Simulation summary

zinc-blende GaSb | TASK | calculated smallest direct gap: 1.121 eV; vs observed: band gap 0.67 eV (direct)
PbMnO3 (#194) | DFT-HSE06 | calculated band gap: 2.69 eV
CuPt (P4/mmm) | vdW-DF2 | mean Fermi velocity: 4.265 10⁵ m/s
Te (Pm-3m), -2% uniaxial strain along [110] | DFT-r2SCAN | volume: 32.3 Å³/atom; vs observed: unstrained Te (P3121): volume 33.94 Å³/atom (diffraction)
InAl2As3 (#156) | DFT-r2SCAN | volume: 24.6 Å³/atom
NaAgCuF4 (Pc) | PBEsol+U | largest spin moment on one atom: 0.744 μB
MnTe (R-3m) | DFT-PBE (remark: doubtful) | density of states within about 0.4 eV of the Fermi level: 0.250 states/eV per atom
BaMn3Co4O12 (#204) | PBE+U | lattice constant a: 7.446 Å
stannite Cu2ZnGeSe4 (I-42m), at 2 GPa | mBJ | calculated smallest direct gap: 0.353 eV; vs observed: Cu2ZnGeSe4 (I-4) at ambient pressure: band gap 1.38 eV (powder, diffuse reflectance)
HfO2 (P42/nmc) | DFT-PBE (remark: without LO-TO splitting) | top optical phonon: 651 cm-1; vs observed: HfO2 (P21/c): highest zone-centre phonon 773 cm⁻¹ (Raman scattering)
TiGeO4 (#65), on the lattice of SnGeO4 | DFT-PBE | calculated band gap: 0.81 eV
AlGa2N3 (Cmc21) | DFT-PBEsol | volume: 11.1 Å³/atom